Computed values

W2SSe3, nanosheet, biaxial in-plane strain ε = -0.5% | DFT-PBE | mean distance to the nearest neighbour 2.520 Å | height between the outermost atoms 3.849 Å | shortest distance from W to its first shell of neighbours 2.463 Å | longest distance from W to its first shell of neighbours 2.803 Å
Li2BaV2O7 (lithium barium vanadium oxide) (space group Cmcm, no. 63) | DFT-r2SCAN | magnetic moment 0.00 μB per atom
Li-Au-Cu-Al compound LiAuCuAl (space group F-43m, no. 216) | SCAN | density of states within about 0.2 eV of the Fermi level 0.248 states/eV per atom | mean Fermi velocity 12.34 10⁵ m/s
Hf2Nb2CN3 (space group Pm, no. 6), +0.75% (001) biaxial strain | SCAN | density of states within about 0.2 eV of the Fermi level 0.252 states/eV per atom
WC-type MoN (space group P-6m2, no. 187), under uniaxial strain of +2% in the [1-100] direction | DFT-r2SCAN (remark: without LO-TO splitting) | highest zone-center phonon 494 cm⁻¹
Ba-Ag-In compound Ba6AgIn (space group P-6m2, no. 187), under an applied pressure of 1.5 GPa | DFT-PBEsol (remark: doubtful) | volume 38.2 Å³ per atom
Rb4CoAuC4 (space group P-3m1) | MACE-MPA-0 (machine-learned potential) | lowest optical phonon at the zone centre (negative if imaginary) 47.83 cm⁻¹
Sc4InGaN6 (scandium indium gallium nitride) (space group C2/m, no. 12), -4.5% (001) biaxial strain | DFT (LDA) (remark: doubtful) | hole mass (harmonic mean over directions) 0.393 m_e
B2 AgY | optB88-vdW | density of states within about 0.2 eV of the Fermi level 0.670 states/eV per atom | mean Fermi velocity 5.338 10⁵ m/s
ScGe2SbSe5 (space group P3m1, no. 156) | DFT (LDA) (remark: without LO-TO splitting) | highest zone-center phonon 271 cm⁻¹
CaO (calcium oxide), under an applied pressure of 3 GPa | HSE06@PBE | calculated smallest direct gap 6.019 eV; vs observed: CaO (NaCl structure, Fm-3m) at ambient pressure: smallest direct gap = 6.88 eV (2 K, at X)
B2AlP2As (space group P3m1), +1.2% uniaxial strain along [0001] | DFT-PBE | mean transverse strain -0.188 %
PtPd3SiGe3 (space group Pm, no. 6), +2% (001) biaxial strain | MS2 | calculated band gap 0.00 eV
AlTaO4 (space group I41md) | MACE-MPA-0 (machine-learned potential) | volume 10.6 Å³ per atom; vs observed: AlTaO4 (C2/m): volume = 11.73 Å³/atom (diffraction)
Si2CGe (space group P-6m2, no. 187), under an applied pressure of 3 GPa | GFN1-xTB (tight binding) | volume 22.1 Å³ per atom
Au-Pd-Al compound AuPdAl4 (space group Cccm, no. 66) | DFT-PBEsol (remark: doubtful: the average over energy may be far from the value at the Fermi level itself, and can even change the other way) | density of states within about 0.4 eV of the Fermi level 0.383 states/eV per atom
Li2SrTaNbO7 (space group Cmcm, no. 63) | DFT-PBE (remark: doubtful: it includes the strain energy of another functional's geometry) | energy relative to the I4mm order 0.210 meV/atom
YScTa2O8 (yttrium scandium tantalum oxide) (space group P2, no. 3), under biaxial strain of +1.5% in the (001) plane, other dimensions fixed | GW (G0W0 from PBE) | calculated band gap 5.88 eV
Nb2Se3Te (space group P3m1) | DFT (LDA) | density of states within about 0.4 eV of the Fermi level 0.634 states/eV per atom
Ru2CoNiSi8 (ruthenium cobalt nickel silicide) (space group Cm, no. 8) | DFT-r2SCAN | density of states within about 0.4 eV of the Fermi level 0.262 states/eV per atom
HfTa3C2P2 (space group P3m1, no. 156) | MACE-MPA-0 (machine-learned potential) (remark: without LO-TO splitting) | highest zone-center phonon 416 cm⁻¹
GeSiO4 (space group Cmmm, no. 65), under uniaxial strain of +2.4% in the [001] direction | MACE-MPA-0 (machine-learned potential) | lowest optical phonon at the zone centre (negative if imaginary) 197.3 cm⁻¹
Al6P5As (space group R3, no. 146) | GFN1-xTB (tight binding) | bulk modulus 69 GPa
Cd3ZnSe4 (space group Pm), +0.8% uniaxial strain along [100] | DFT-r2SCAN | calculated smallest direct gap 1.120 eV
Ga2NCl (space group P-6m2, no. 187) | rev-vdW-DF2 | lattice constant a 3.255 Å | lattice constant c 17.77 Å | density 3.847 g/cm³ | mean distance to the nearest neighbour 2.218 Å | shortest distance from Cl to its first shell of neighbours 2.556 Å | longest distance from Cl to its first shell of neighbours 2.556 Å
Na3FeO4 (sodium iron oxide) (space group Pmn2_1, no. 31), +0.8% (001) biaxial strain | mBJ | magnetic moment 0.38 μB per atom
Ga6P5As (space group Pmm2, no. 25), +1.6% (100) biaxial strain | PBEsol+D3(BJ) | energy relative to the unstrained cell 5.749 meV/atom | mean in-plane stress, positive in tension 2.841 GPa
Y-Cd compound YCd2 (space group P6/mmm, no. 191), +4.5% (11-20) biaxial strain | DFT-PBE | lattice constant a 5.067 Å | lattice constant c 3.656 Å | density 6.649 g/cm³ | mean distance to the nearest neighbour 3.016 Å | shortest distance from Y to its first shell of neighbours 3.356 Å | longest distance from Y to its first shell of neighbours 3.656 Å
GeSb2Se4 (space group R3m) | rVV10 | formation energy -0.25 eV per atom
Nb2CPb (space group P6_3/mmc, no. 194) | PET-OMat-S (machine-learned potential) | formation energy -0.31 eV per atom
InP (indium phosphide) | PBE+D3(BJ) | volume 25.8 Å³ per atom; vs observed: volume = 25.27 Å³/atom (diffraction)
InGa3P2As2 (space group Amm2, no. 38) | DFT (LDA) | lattice constant a 3.969 Å | lattice constant b 7.925 Å | lattice constant c 11.25 Å | density 5.026 g/cm³ | mean distance to the nearest neighbour 2.395 Å